DFT results

Task: estimate the BLYP result for rhombohedral TiF3 (R-3c).
Answer: spin moment at the Ti site 0.73 μB

Q: What does r²SCAN+rVV10, corrected for spin-orbit coupling give for IrSi3 (P63mc)?
A: The E_f is 0.1 eV per atom.

Q: What does r²SCANh give for HoPO4 (I41/amd)?
A: The orientation-averaged shear modulus G is 71.7 GPa, the isotropic Young's modulus is 187 GPa, the Poisson's ratio of a randomly oriented polycrystal is 0.307, the elastic stiffness coefficient c11 is 305 GPa, the elastic stiffness coefficient c12 is 33.1 GPa and the elastic stiffness coefficient c13 is 106 GPa.
When it is measured, the Young's modulus is 170 GPa (polycrystal, 98% dense) and the Poisson's ratio is 0.299 (polycrystal, 98% dense).

Task: estimate the HSE06+D3 result for K2Mn(SO4)2·2H2O (P-1) (remark: D3 may have made this false).
Answer: lattice parameter a 6.490 Å, lattice parameter b 7.289 Å, c lattice constant 10.640 Å, α 72.69 deg, ∠(a, c) 74.25 deg and unit cell angle ∠(a, b) 69.59 deg

Task: estimate the LAK result for Mn2SiO4 olivine.
Answer: B0 130 GPa
When it is measured, the bulk modulus is 128 GPa (300 K, isothermal, isotropic average).

Q: What does BLYP give for Bi1 Cl6 Cs2 Na1 (Fm-3m)?
A: The lattice parameter a is 11.264 Å.
Measurements on Bi1 Cl6 Cs2 Na1 (Fm-3m) find a = 10.843 Å (298 K, diffraction).

Q: What does revTPSS give for hexagonal Pd2Ge (P-62m)?
A: The lattice parameter a is 6.795 Å and the c lattice constant is 3.292 Å.
Measurements on Pd2Ge (P-62m) find a = 6.712, c = 3.408 Å (Fe2P type).

Q: What does PBEsol give for Cd2 O4 Sn1 (Pbam)?
A: The E_f is -1.4 eV per atom.

Task: estimate the optB88-vdW result for roquesite (CuInS2).
Answer: longitudinal sound velocity 4.61 km/s, transverse sound velocity 2.28 km/s and θ_Debye 269 K
When it is measured, the Debye temperature is 273 K (T -> 0 K).

Q: What does HSE06 give for Ba2B10O17 (P-1) (remark: it relaxed far from the starting structure)?
A: The volume is 11 Å³ per atom.
In the lab, it shows a volume of 10.64 Å³/atom (296 K, diffraction).

Q: What does optB88-vdW give for Magnéli phase Ti4O7?
A: The spin moment at the Ti site is 0.27 μB.

Q: What does optB88-vdW give for CeNi2Al3 (P6/mmm)?
A: The net magnetic moment μ is 0.0 μB per atom.